Simulation summary

zinc-blende cadmium selenide in F-43m, +0.75% biaxial strain in the (111) plane by PBEsol0 → calculated electronic band gap 1.73 eV [experiment: unstrained CdSe (sphalerite, F-43m): band gap 1.7 eV (300 K, direct)]
NiRu5Ti4 in P4/mmm by PET-OMat-S (machine-learned potential) → volume 14.2 Å³/atom
InPS2 in P-6m2 by r2SCAN (remark: doubtful: it includes the strain energy of another functional's geometry) → enthalpy of formation 0.20 eV atom⁻¹
hcp Ru in P63/mmc, +1.5% biaxial strain in the (10-10) plane by GFN1-xTB (tight binding) → volume 14.4 Å³/atom [experiment: unstrained Ru (P63/mmc): volume 13.55 Å³/atom (diffraction)]
PbSn in R-3m, started as CuPt type by WC (remark: doubtful) → mean magnitude of the group velocity on the Fermi surface 13.31 10⁵ m/s
Cu2Ni in I4/mmm, +1.6% biaxial strain in the (001) plane by PET-MAD-S 1.6 (machine-learned potential) → volume 11.1 Å³/atom
Bi2GeTe4, 2D sheet, +4% biaxial strain in its plane by PBEsol → mean nearest-neighbour distance 3.037 angstrom, thickness t measured between outermost atomic centres 10.69 angstrom, distance from bismuth to the closest atom in its first coordination shell 3.060 angstrom, maximum first-shell Bi–neighbour separation r_max 3.249 angstrom
HfNi2Si4Zr in Pm, +3% biaxial strain in the (001) plane, other dimensions held by LDA (remark: doubtful) → strain energy per atom 28.37 meV atom⁻¹
SiSn in R3m, -1.5% uniaxial strain along [11-20] by MACE-MPA-0 (machine-learned potential) → strain energy per atom 1.150 meV atom⁻¹, uniaxial tensile stress (negative in compression) -0.892 GPa
Sc2TeSe in P3m1, -1.6% biaxial strain in the (0001) plane by PBE+D3(BJ) (remark: doubtful: the average over energy may be far from the value at the Fermi level itself, and can even change the other way) → mean density of states in a window of roughly ±0.4 eV centred on EF 0.590 states/eV per atom
Cs4TiSe4 in P-43m by PBEsol → minimum optical phonon frequency ω_min at the Γ point (imaginary modes negative) 22.82 cm-1, average electronic part of the relative permittivity 4.123
NaH4BO4 (sodium tetrahydroxyborate) in P21/c, at 0.5 GPa by LDA → calculated minimum direct energy gap 4.920 eV
MoS4Sn in P-6m2 by optB88-vdW → enthalpy of formation -0.56 eV atom⁻¹
Ce2CuS4 in I4/mmm by MACE-MPA-0 (machine-learned potential) → volume 20.8 Å³/atom
MoTe2 (molybdenum ditelluride), 2D sheet by PBE → workfunction 4.50 eV
HfTi2N2O in I4mm, -1.5% biaxial strain in the (001) plane by LDA → a-axis lattice constant 3.002 angstrom, c-axis lattice parameter 12.98 angstrom, ρ_calc 9.035 g cm⁻³, mean nearest-neighbour distance 2.074 angstrom, distance from oxygen to the closest atom in its first coordination shell 2.130 angstrom, maximum first-shell O–neighbour separation r_max 2.244 angstrom